DFT results

DD-r2SCANH predicts that C₄H₅N₃O₂ [P1] (uniaxial strain ε = +2% along [010]) has a calculated electronic band gap of 5.13 eV. EAM (force field) gives AgCu₃ [C2/m] (biaxially strained by +1.2% in the (001) plane) an energy relative to the unstrained structure of 1.733 meV per atom and an average in-plane stress (tensile positive) of 1.674 GPa. HSE06 hybrid DFT gives CuSiP₂ [I-42d] (uniaxial strain ε = -1.2% along [100]) a density of states within about 0.2 eV of the Fermi energy of 0.439 states/eV per atom. AM05 gives Ca₂MgPt₄Ge₃ [P-4m2] (biaxially strained by -1% in the (110) plane) a density of states within about 0.2 eV of the Fermi energy of 0.531 states/eV per atom. PET-OMAD-S (machine-learned potential) gives Na₂HCl [P4/mmm] an enthalpy of formation of -0.96 eV per atom. PET-OMat-S (machine-learned potential) predicts that TlInSn₂Bi₂ [Cm] has a modulus of rigidity (Hill average) of 9.03 GPa, a Young's modulus E in the Hill approximation of 25.08 GPa, a highest zone-center phonon frequency of the computed cell of 91.33 cm^-1, a ΔE vs. Pm order of 0.745 meV per atom, a Hill-averaged Poisson ratio of 0.389 and an isotropic aggregate VP of 2.366 km s⁻¹. MACE-MPA-0 (machine-learned potential) gives WC [P2₁3] an atomic volume of 10.3 A^3/atom. When WC (P-6m2) is measured, the volume is 10.32 Å³/atom (diffraction). HSE06 hybrid DFT predicts that 2H-YCuO2 [P63/mmc] has a lattice parameter a of 3.522 Å, a unit-cell parameter c of 11.41 Å, a crystallographic density Dx of 4.999 g/cc, a ⟨dNN⟩ of 1.938 Å, a minimum first-shell distance around Cu of 1.825 Å and a maximum first-shell Cu–neighbour separation r_max of 1.825 Å. As measured, YCuO2 (P63/mmc) has a = 3.522, c = 11.42 Å (powder). HSE06 hybrid DFT gives VAu4 [C2/m] (+2% biaxial strain in the (100) plane) a calculated electronic band gap of 0.00 eV. MACE-MPA-0 (machine-learned potential) gives wurtz-stannite MgCu₂SiSe₄ (biaxially strained by +4.5% in the (010) plane) an atomic volume of 23.6 A^3/atom. Measurements on unstrained MgCu2SiSe4 (Pmn21) find a volume of 21.98 Å³/atom (293 K, diffraction). DFT (PBEsol) gives Hf₂ZrSiSe₈ [P-42m] an enthalpy of formation of -0.92 eV per atom. PET-OMat-S (machine-learned potential) gives FePt₃Pd₈ [P2/m] a lowest optical phonon frequency at Γ (imaginary shown as negative) of 56.61 cm^-1.